Simulation summary

When skutterudite KCo4Sb12 is calculated with DFT-PBE, the a is 9.203 Å.

When tetragonal ScTaO4 (P-4m2) (at a pressure of 4.5 GPa) is calculated with DFT-PBE, the cell volume per atom is 10.4 Å³/atom.

When orthorhombic ordered Ba0.5Sr0.5Zr0.5Ti0.5O3 (Pmmm) is calculated with DFT-PBEsol, the cell volume per atom is 13.3 Å³/atom.

When Cs2TiCl6 (Fm-3m) (at 6 GPa) is calculated with PW91, the CBM effective mass is 1.99 m0.

We ran DFT-PBE on orthorhombic SnSi2O6 (C222) (at the lattice parameters of GeSi2O6) and found that its CBM effective mass is 0.62 m0.

When orthorhombic Cu3Al5 (Pmm2) (ε_[001] = -1.5%, uniaxial) is calculated with DFT-PBE (remark: doubtful), the strain energy Es is 0.521 meV atom⁻¹.

We ran DFT-PBE on Mn6TeSe5 (R32) and found that its E_f is -0.41 eV per atom.

When hexagonal ordered FeSn0.5Si0.5 (P-6m2) (at a pressure of 3 GPa) is calculated with DFT-PBEsol, the a is 5.078 Å, the c is 7.735 Å, the theoretical density is 7.456 g/cm^3, the mean nearest-neighbor separation is 2.398 Å, the minimum first-shell coordination distance d_min of Fe is 2.332 Å and the longest center-to-vertex distance in the Fe coordination polyhedron is 2.599 Å.

We ran DFT-HSE06 on rhombohedral ordered Tl2CTe0.5Se0.25S0.25 (R3m) (biaxially strained by -2% in the (11-20) plane) (remark: doubtful: the step to a band edge, which was taken from another method's bands, may not hold here) and found that its calculated E_gap is 0.00 eV.

We ran EAM (force field) on monoclinic Mg3Al4 (C2/m) (biaxially strained by -1% in the (001) plane) (remark: doubtful: it relaxed to a cell whose proportions differ from the given one's by over 8%) and found that its strain energy Es is 0.950 meV atom⁻¹ and its mean in-plane stress (negative in compression) is -0.810 GPa.

When hexagonal CoPd (P-6m2) is calculated with DFT (LDA) (remark: doubtful: it includes the strain energy of another functional's geometry), the E_f is 0.14 eV per atom.

When Ag2H2OTe (Pm) is calculated with DFT-PBEsol, the theoretical density is 5.963 g/cm^3, the mean nearest-neighbor separation is 1.618 Å, the a is 4.382 Å, the cell length b is 4.606 Å, the c is 5.152 Å and the cell angle beta (conventional cell) is 104.6 °.

We ran DFT-PBE on monoclinic EuSrO2 (Pm) and found that its near-Fermi-level density of states (DOS, window half-width ≈ 0.4 eV) is 0.532 states/eV per atom, its spin polarization P close to the Fermi level is 81.77 %, its maximum spin magnetic moment on a single atom is 6.592 Bohr magnetons and its energy relative to the ordered P2/m structure is -3.035 meV atom⁻¹.

We ran r2SCAN+rVV10 on HfTiPtSe6 (P3m1) (+4.5% biaxial strain in the (0001) plane) (remark: doubtful) and found that its near-Fermi-level density of states (DOS, window half-width ≈ 0.2 eV) is 0.225 states/eV per atom.

When orthorhombic ordered In0.4Ga0.4Al0.2Sb (Imm2) (biaxially strained by +3% in the (001) plane) is calculated with DFT-HSE06 (remark: doubtful: the step to a band edge, which was taken from another method's bands, may not hold here), the calculated E_gap is 0.00 eV.

When monoclinic ordered Sn0.5Ge0.25Si0.25O2 (Pm) is calculated with DFT-PBE, the hole effective mass (harmonic mean over directions) is 1.623 m0.

When cubic Ti6Mn6B (Fd-3m) is calculated with DFT-PBE, the E_f is -0.18 eV per atom.

When ScVAs2I2 (Cm) is calculated with vdW-DF-cx, the near-Fermi-level density of states (DOS, window half-width ≈ 0.2 eV) is 0.329 states/eV per atom, the spin polarization P close to the Fermi level is 75.77 % and the maximum spin magnetic moment on a single atom is 1.820 Bohr magnetons.

We ran DFT-PBEsol on monoclinic Pb2CGe (Cm) (biaxially strained by -1% in the (100) plane) and found that its cell volume per atom is 23.4 Å³/atom.

When antifluorite Na2Se (Fm-3m) (biaxially strained by +2% in the (110) plane) is calculated with DFT (LDA), the cell volume per atom is 25.4 Å³/atom. As measured, unstrained Na2Se (Fm-3m) has a volume of 26.31 Å³/atom (diffraction).

We ran HSE06@PBE on Ag2TaNbO6 (R3) (+1.2% biaxial strain in the (0001) plane) and found that its calculated E_gap is 3.79 eV.

We ran DFT-PBEsol on Mo (Im-3m) (started as Fmmm) and found that its near-Fermi-level density of states (DOS, window half-width ≈ 0.2 eV) is 0.621 states/eV per atom, its mean Fermi speed is 7.862 10⁵ m/s and its energy relative to bcc is -0.01 meV atom⁻¹.

When rhombohedral Mn2CoNiSb2 (R3m) is calculated with MACE-MPA-0 (machine-learned potential), the c44 is 58.81 GPa, the Poisson's ratio (Hill) is 0.262, the polycrystalline longitudinal sound velocity is 5.003 km/s, the aggregate shear-wave velocity VS is 2.841 km/s and the θD from elastic constants is 365.4 K.

We ran PBEsol+D3(BJ) on hexagonal BaAlGe (P-6m2) and found that its c13 is 25.57 GPa, its c33 is 73.60 GPa, its c44 is 41.74 GPa, its Poisson's ratio (Hill) is 0.196, its polycrystalline longitudinal sound velocity is 4.619 km/s and its aggregate shear-wave velocity VS is 2.841 km/s.